DFT results

Calculations on AuInSn2 (110) [P4/mmm, #123] (9.7 Å film) with r²SCAN yield a vacuum work function of 4.2 eV. Calculations on NbW (100) [Cmmm, #65] (6.4 Å film) with GGA-PBEsol yield a vacuum work function of 4.0 eV. With LDA, we obtain for Sc2InN3 (001) [Immm, #71] (4.8 Å film) a vacuum work function of 4.0 eV. Calculations on a 2D sheet of WReS4 [Cm, #8] (1 layer) with LDA yield a vacuum work function of 4.6 eV. With GGA-PBEsol, we obtain for SnIn (010) [C2/m, #12] (6.7 Å film) a vacuum work function of 4.0 eV. Calculations on MnCu5 (001) [P2/m, #10] (12.7 Å film) with GGA-PBEsol yield a vacuum work function of 4.8 eV. Calculations on MnFePtNi (110) [P4mm, #99] (5.7 Å film) with r²SCAN yield a vacuum work function of 4.6 eV. Calculations on RhCo (11-20) [R-3m, #166] (4.0 Å film) with GGA-PBE yield a vacuum work function of 4.3 eV. Calculations on a film with its surfaces parallel to the (001) planes of NiSi (about 8 Å thick) with GGA-PBEsol yield a vacuum work function of 4.5 eV. Calculations on a 2D sheet of 1T-TaS2 [P-3m1, #164] (1 layer) with r²SCAN+D3(BJ) yield a vacuum work function of 5.1 eV. In experiments on TaS2 (P-3m1), the work function is 5.2 eV. With r²SCAN, we obtain for ZrVSe4 (010) [Pc, #7] (19.0 Å film) a vacuum work function of 5.5 eV. With GGA-PBE, we obtain for a (110) film of Li2GaPTe (about 10 Å thick (on the ordered crystal's own axes)) a vacuum work function of 4.5 eV. Calculations on Ta2NbC3 (001) [I4/mmm, #139] (13.5 Å film) with GGA-PBEsol yield a vacuum work function of 3.7 eV. Calculations on V2CB (110) [P4/mmm, #123] (4.2 Å film) with LDA yield a vacuum work function of 4.9 eV. With GGA-PBEsol, we obtain for PdNiGe2 (010) [P21/m, #11] (7.0 Å film) a vacuum work function of 4.6 eV. Calculations on the (001) surface of Ta2NbSi6 [C222] (13.2 Å film) with r²SCAN yield a vacuum work function of 4.2 eV. Calculations on AlB2-type TiB2 (11-20) [P6/mmm, #191] (9.1 Å film) with GGA-PBE yield a vacuum work function of 4.6 eV. Experiment gives TiB2 (P6/mmm) a work function of 3.95 eV (Richardson constant A = 35 A/cm2/K2, thermionic emission). Calculations on CoAl (10-10) [R-3m, #166] (6.2 Å film) with rev-vdW-DF2 yield a vacuum work function of 4.5 eV. With GGA-PBE, we obtain for CdSnPBi (11-20) [R3m, #160] (6.7 Å film) (remark: doubtful) a vacuum work function of 4.7 eV. Calculations on TaMoN2 (10-10) [P-3m1, #164] (9.9 Å film) with GGA-PBEsol yield a vacuum work function of 4.3 eV. With GGA-PBEsol, we obtain for a neutral missing F atom in a sheet of SrBiS2F (20-atom cell) (remark: doubtful) a vacuum work function of 3.5 eV. Calculations on the (111) surface of RuAg2 [Fm-3m] (7.2 Å film) with GGA-PBE yield a vacuum work function of 4.7 eV. With GGA-PBE, we obtain for a sheet of WMoO6 [Amm2] (1 layer) (remark: doubtful) a vacuum work function of 8.7 eV. With LDA, we obtain for GeC (11-20) [R-3m, #166] (16.3 Å film) a vacuum work function of 4.7 eV. With GGA-PBE, we obtain for a (111) film of Ni (about 12 Å thick) a vacuum work function of 5.0 eV. With GGA-PBE, we obtain for the (110) surface of α-MoSi2 [I4/mmm] (4.6 Å film) a vacuum work function of 4.1 eV. Experiment gives MoSi2 (I4/mmm) a work function of 4.5 eV. With GGA-PBE, we obtain for a (11-20) slab of gray antimony (Sb) (8.8 Å film) a vacuum work function of 4.3 eV. In the lab, Sb (A7, R-3m) shows a work function of 4.56 eV (photoelectric). Calculations on TiVSi4 (010) [Amm2, #38] (7.0 Å film) with AM05 yield a vacuum work function of 4.3 eV. Calculations on Al2PAs (11-20) [R-3m, #166] (16.4 Å film) with r²SCAN yield a vacuum work function of 4.7 eV. Calculations on the (110) surface of CoFe [Pm-3m] (11.9 Å film) with LDA yield a vacuum work function of 4.9 eV. With LDA, we obtain for C49 ZrSi2 (001) (5.5 Å film) a vacuum work function of 4.5 eV. Experimentally, ZrSi2 (Cmcm) has a work function of 3.8 eV (298 K). With GGA-PBEsol, we obtain for VTaC2 (110) [P4/mmm, #123] (4.4 Å film) a vacuum work function of 3.7 eV.